DFT results

Task: estimate the rev-vdW-DF2 result for BiSBr [P3m1].
Answer: average volume per atom 29.9 Å^3/atom
Experiment gives BiSBr (Pnma) a volume of 26.00 Å³/atom (diffraction).

Task: estimate the DFT (PBEsol) result for ordered In$_{1.5}$Ga$_{0.5}$S$_2$Te [Cm] (at 3 GPa) (remark: doubtful: the average over energy may be far from the value at the Fermi level itself, and can even change the other way).
Answer: average DOS within approximately ±0.2 eV of the Fermi level 0.080 states/eV per atom

Task: estimate the vdW-DF-cx result for KOsOBr$_4$ [C2/m].
Answer: heat of formation -1.15 eV per atom

Task: estimate the HSE06+BSE result for CS$_2$ [Cmce] (at 2 GPa).
Answer: binding energy of the first direct exciton 1.631 eV